First-principles data

Ag4In in No. 12 | r2SCAN | E_f -0.04 eV atom⁻¹
ordered Ga2Se2.5S0.5 in No. 8 | r2SCAN+D3(BJ) | mass per unit volume 5.156 g cm⁻³ | mean NN distance 2.391 angstrom | lattice parameter a 19.34 angstrom | lattice parameter b 3.799 angstrom | lattice parameter c 6.187 angstrom | lattice angle β of the conventional cell 90.16 degrees
zircon-type LuVO4 in I41/amd | r2SCAN+D3(BJ)-ATM+SOC | computed minimum direct band gap 3.326 eV [experiment: band gap 3.79 eV (normal-incidence reflectance maximum)]
ScAgSn in No. 38 | PBEsol | volume 20.3 Å3/atom [experiment: ScAgSn (P-62m): volume 20.94 Å³/atom (293 K, diffraction)]
ordered Cd0.25Zn0.75O in No. 166 | PET-OMat-S (machine-learned potential) (remark: without LO-TO splitting) | highest Γ-point phonon frequency 479 cm-1
In3AlAs4 in P3m1, +0.75% biaxial strain in the (0001) plane | PET-OMAD-S (machine-learned potential) | elastic strain energy 1.078 meV atom⁻¹ | average in-plane stress (tensile positive) 0.847 GPa
ordered Ga0.25Al0.75Sb0.75As0.25 in No. 25, +0.75% (100) biaxial strain | SevenNet-l3i5 (machine-learned potential) (remark: without LO-TO splitting) | highest Γ-point phonon frequency 297 cm-1
Sr2AgAuO4 in C2/m | r2SCAN+rVV10 | computed minimum direct band gap 1.279 eV
Ag2Al2SSe3 in C2, +3.6% uniaxial strain along [100] | HSE06 | computed minimum direct band gap 2.429 eV
LiVPtZn in F-43m, on the lattice of LiNbPtZn | SCAN | computed bandgap 0.49 eV
InGaAlP3 in No. 44 | r2SCAN | E_f -0.53 eV atom⁻¹
Ta4CuNi2 in No. 65 | PET-OMat-S (machine-learned potential) | volume 14.9 Å3/atom
KAgAcScSe4 in No. 10 | r2SCAN+SOC (remark: doubtful: the cell and its end members may not have kept one structure) | excess enthalpy over a mechanical mixture of P2/m K2AcScSe4 and P2/m Ag2AcScSe4 -0.646 meV atom⁻¹
ZrRuFeSn in F-43m, +2.4% uniaxial strain along [110] | PBEsol | lowest ω_opt(Γ) (< 0 if imaginary) 180.9 cm-1
HfTiBS in No. 160 | r2SCAN | phonon-limited basal-plane resistivity at 300 K 25.79 μΩ·cm | phonon-limited resistivity along the c axis at 300 K 116.8 μΩ·cm | electron-phonon mass enhancement parameter λ 0.411 | electronic MFP λe (T = 300 K) 4.542 nm
ordered Al0.5In0.5P0.25As0.25Sb0.5 in No. 8, ε_[100] = -1%, uniaxial | HSE06 | volume 27.8 Å3/atom